Computed values

Crystal & Space group & Functional & Result & experimental value \\
\hline
Ti$_{2}$Na$_{2}$As$_{2}$O & No. 139 & rVV10 & lattice constant a 4.085 Å; lattice constant c 15.308 Å & a = 4.079, c = 15.316 Å (anti-K2NiF4 type, 280 K, powder neutron diffraction) \\
chalcopyrite silver gallium ditelluride & - & AM05 & lattice constant a 6.296 Å; lattice constant c 12.167 Å & a = 6.29, c = 11.95 Å (experiment) \\
osmium(VIII) oxide & No. 15 & SCAN & lattice constant a 9.326 Å; lattice constant b 4.437 Å; lattice constant c 8.516 Å; cell angle β 116.72 degrees & - \\
Gd2O3 & Ia-3 & vdW-DF2 & lattice constant a 11.043 Å & a = 10.817 Å (bixbyite) \\
OsCa$_{3}$LiO$_{6}$ & No. 167 & LAK & lattice constant a 9.336 Å; lattice constant c 10.829 Å & a = 9.274, c = 10.78 Å (290 K, diffraction) \\
C15 Al$_{2}$Ca & - & HSE06 & lattice constant a 7.994 Å & a = 8.02 Å (C15 Laves) \\
AuHf & No. 129 & PBEsol & lattice constant a 3.465 Å; lattice constant c 6.276 Å & a = 3.46 Å (TiCu type (B11)) \\
Au$_{2}$Ho & No. 139 & rVV10 & lattice constant a 3.757 Å; lattice constant c 9.126 Å & a = 3.677, c = 8.942 Å (diffraction) \\
CsLu7S11 & Cmce & AM05 & lattice constant a 15.191 Å; lattice constant b 13.269 Å; lattice constant c 18.684 Å & a = 15.228, b = 13.357, c = 18.777 Å (293 K, diffraction, on the paper's own axes) \\
RbTiO(PO4) & Pna21 & BEEF-vdW & lattice constant a 13.175 Å; lattice constant b 6.622 Å; lattice constant c 10.663 Å & a = 12.963, b = 6.503, c = 10.562 Å (293 K, diffraction, on the paper's own axes) \\
tetragonal palladium(II) sulfide & - & HSEsol & lattice constant a 6.386 Å; lattice constant c 6.558 Å & a = 6.429, c = 6.608 Å (PdS type, tP16) \\
cubic vanadium(II) oxide & - & PBEsol & lattice constant a 4.186 Å & a = 4.08 Å (NaCl type, 298 K) \\
LaAuSb2 & P4/nmm & LDA & lattice constant a 4.395 Å; lattice constant c 10.234 Å & a = 4.434, c = 10.472 Å (tetragonal ZrCuSi2 type, powder XRD) \\
orthorhombic yttrium trifluoride & No. 62 & PBE & lattice constant a 6.180 Å; lattice constant b 6.922 Å; lattice constant c 4.851 Å & a = 6.354, b = 6.854, c = 4.395 Å (diffraction, on the paper's own axes) \\
Heusler AlNbNi$_{2}$ & - & LDA & lattice constant a 5.874 Å & a = 5.97 Å \\
c-zirconium oxide & - & vdW-DF2 & lattice constant a 5.201 Å & a = 5.07 Å (fluorite) \\
hcp hafnium metal & - & PBEsol & lattice constant a 3.159 Å; lattice constant c 4.998 Å & a = 3.195 Å \\
VPbO$_{3}$Cl & No. 62 & LDA & lattice constant a 9.850 Å; lattice constant b 5.183 Å; lattice constant c 6.972 Å & a = 10.03, b = 5.273, c = 7.173 Å (295 K, powder X-ray diffraction, on the paper's own axes) \\
Sn$_{3}$Sc$_{5}$ & No. 193 & revPBE+D3 & lattice constant a 8.324 Å; lattice constant c 5.952 Å & a = 8.35, c = 6.055 Å (diffraction) \\
Al$_{4}$W & No. 8 & r2SCAN & lattice constant a 5.242 Å; lattice constant b 17.690 Å; lattice constant c 5.201 Å; cell angle β 99.76 degrees & - \\
rock-salt AgCl & Fm-3m & optB88-vdW & lattice constant a 5.566 Å & a = 5.55 Å \\
carlinite (thallous sulfide) & - & r²SCAN+D4 & lattice constant a 12.263 Å; lattice constant c 18.413 Å & a = 12.12, c = 18.175 Å (X-ray diffraction) \\
AlHfAu$_{2}$ & No. 225 & MS2 & lattice constant a 6.527 Å & a = 6.55 Å (Cu2AlMn type, from two-phase alloy of this nominal composition, X-ray powder diffraction) \\
molybdenum(III) bromide & No. 59 & HSE06 & lattice constant a 6.251 Å; lattice constant b 12.880 Å; lattice constant c 7.431 Å & a = 6.077, b = 11.442, c = 6.605 Å (298 K, diffraction, on the paper's own axes) \\
double perovskite barium zinc tungstate & - & PBE+D3 & lattice constant a 8.140 Å & a = 8.122 Å (experimental value quoted from Iwakura et al.) \\
NaSi$_{3}$BO$_{8}$ & No. 2 & rVV10 & lattice constant a 6.868 Å; lattice constant b 7.231 Å; lattice constant c 7.492 Å; cell angle α 115.71 degrees; cell angle β 100.64 degrees; cell angle γ 106.85 degrees & a = 7.839, b = 12.373, c = 6.807 Å (triclinic feldspar, B ordered in T1o, single crystal, 300 K, C-1 setting, single-crystal X-ray diffraction, on the paper's own axes) \\
MoPt2-type Pt$_{2}$V & - & PBE0 & lattice constant a 2.738 Å; lattice constant b 3.851 Å; lattice constant c 8.351 Å & a = 2.724 Å (X-ray powder diffraction, on the paper's own axes) \\
BiPS4 & Ibca & vdW-DF3-opt2 & lattice constant a 10.937 Å; lattice constant b 10.676 Å; lattice constant c 19.357 Å & a = 10.601, b = 11.112, c = 19.661 Å (diffraction, on the paper's own axes) \\
monoclinic lithium metazirconate & - & revPBE & lattice constant a 5.560 Å; lattice constant b 9.117 Å; lattice constant c 5.521 Å; cell angle β 113.66 degrees & a = 5.422, b = 9.022, c = 5.419 Å (neutron powder diffraction, on the paper's own axes) \\
hambergite (Be$_{2}$BO$_{4}$H) & - & PBE+D3 & lattice constant a 4.442 Å; lattice constant b 9.778 Å; lattice constant c 12.093 Å & a = 4.434, b = 9.754, c = 12.231 Å (diffraction, on the paper's own axes) \\
defect chalcopyrite HgGa2S4 & I-4 & PBEsol & lattice constant a 5.515 Å; lattice constant c 10.233 Å & a = 5.507, c = 10.23 Å (defect chalcopyrite, 298 K) \\
copper(I) tetrathiophosphate & No. 31 & PBEsol & lattice constant a 7.157 Å; lattice constant b 6.241 Å; lattice constant c 5.991 Å & a = 7.289, b = 6.334, c = 6.083 Å (single crystal, 296 K, single-crystal XRD, on the paper's own axes) \\